First-principles data

| Crystal | Space group | Functional | Remark | Result | measured |
|---|---|---|---|---|---|
| BaEu2ZnO5 | #62 | hybrid DFT (HSE06) | in its own antiferromagnetic order | magnetic moment per atom 0.00 μB per atom | - |
| manganese sulfate | #63 | optB88-vdW | - | theoretical band gap 2.29 eV | - |
| monoclinic cadmium metasilicate | - | DFT-PBE | - | E_form -2.11 eV per atom | formation enthalpy -1189 kJ/mol (monoclinic, 298 K) |
| fluorite europium(II) fluoride | - | vdW-DF2 | - | ωTO(Γ) 169 cm^-1 | zone-centre TO phonon 194 cm⁻¹ (fluorite, 298 K) |
| Tl4CdI6 | #128 | BEEF-vdW | - | E_form -0.70 eV per atom | - |
| CsBi3Se5 | #62 | PBE+D3 | - | lattice constant a 22.529 Å; cell length b 4.145 Å; c-axis lattice parameter 12.404 Å | a = 22.74, b = 4.171, c = 12.472 Å (293 K, diffraction, on the paper's own axes) |
| Na2CdSnS4 | #5 | optB86b-vdW | - | V/N 26.3 Å3/atom | - |
| CrP4 | C2/c | HSEsol | - | theoretical band gap 0.83 eV | - |
| hexagonal lanthanum bromide | - | MS2 | - | theoretical direct band gap 3.66 eV | band gap 5.9 eV |
| erbium aluminum garnet | #230 | optB86b-vdW | - | V/N 10.8 Å3/atom | volume 10.78 Å³/atom (293 K, diffraction) |
| Rb5Li6B11O22 | C2 | optB88-vdW | - | V/N 12.4 Å3/atom | volume 12.34 Å³/atom (153 K, diffraction) |
| infinite-layer LaNiO2 | - | MS2 | - | V/N 12.9 Å3/atom | - |
| LaRu4Sb12 | #204 | DFT-PBEsol | - | polycrystalline shear modulus G 53.8 GPa; orientation-averaged Young's modulus 138 GPa; ν_iso 0.285; stiffness matrix element C11 211 GPa; stiffness matrix element C12 55.1 GPa; stiffness matrix element C13 55.1 GPa | C11 167.6 GPa (single crystal, 77 K, ultrasound) |
| GaV4S8 | F-43m | rVV10 | - | E_form -0.96 eV per atom | - |
| sodium oxide | #225 | r2SCANh | - | lattice constant a 5.481 Å | a = 5.55 Å (295 K) |
| Tl2Hg3Se4 | #15 | r2SCANh | - | lattice constant a 12.277 Å; cell length b 6.943 Å; c-axis lattice parameter 13.687 Å; unit cell parameter beta 115.23 deg | - |